- SiGe (P-6m2, no. 187), +1.5% biaxial strain in the (10-10) plane: Tersoff (force field) (remark: without LO-TO splitting) highest zone-center phonon 483 cm-1 [measured: Si0.5Ge0.5 (diamond-type random alloy, Fd-3m): highest zone-centre phonon = 490 cm⁻¹ (film, 300 K, Raman scattering)]
- Cd2UP2O10 (C2/m, no. 12): r2SCAN meta-GGA (remark: without LO-TO splitting) highest zone-center phonon 1076 cm-1
- AlIn5N3Sb3 (P3m1, no. 156): PET-OMAD-S (machine-learned potential) (remark: without LO-TO splitting) highest zone-center phonon 714 cm-1
- Ti3Sr2BaO9 (P4/mmm, no. 123), +3% biaxial strain in the (100) plane: DFT (PBEsol) (remark: without LO-TO splitting) highest zone-center phonon 677 cm-1
- zinc blende SiSn: GFN1-xTB (tight binding) (remark: without LO-TO splitting) highest zone-center phonon 359 cm-1
- Ni7W (P-6m2, no. 187): PET-OMat-S (machine-learned potential) (remark: without LO-TO splitting) highest zone-center phonon 287 cm-1
- Al5CoNb (P4/mmm, no. 123): PET-OMat-S (machine-learned potential) (remark: without LO-TO splitting) highest zone-center phonon 369 cm-1
- MnSiAl2 (I4/mmm): DFT-LDA (remark: doubtful; without LO-TO splitting) highest zone-center phonon 431 cm-1
- FeBiO4 (I41/a): MACE-MPA-0 (machine-learned potential) (remark: doubtful: this method may have relaxed the cell to another structure than the given one; without LO-TO splitting) highest zone-center phonon 571 cm-1
- Pb2RhHf6 (P-62m, no. 189): SevenNet-0 (machine-learned potential) (remark: without LO-TO splitting) highest zone-center phonon 144 cm-1
- SrPd2In (R-3m): SevenNet-l3i5 (machine-learned potential) (remark: without LO-TO splitting) highest zone-center phonon 152 cm-1
- Zn3Cd4S6Se (R3m, no. 160): Stillinger-Weber (force field) (remark: without LO-TO splitting) highest zone-center phonon 445 cm-1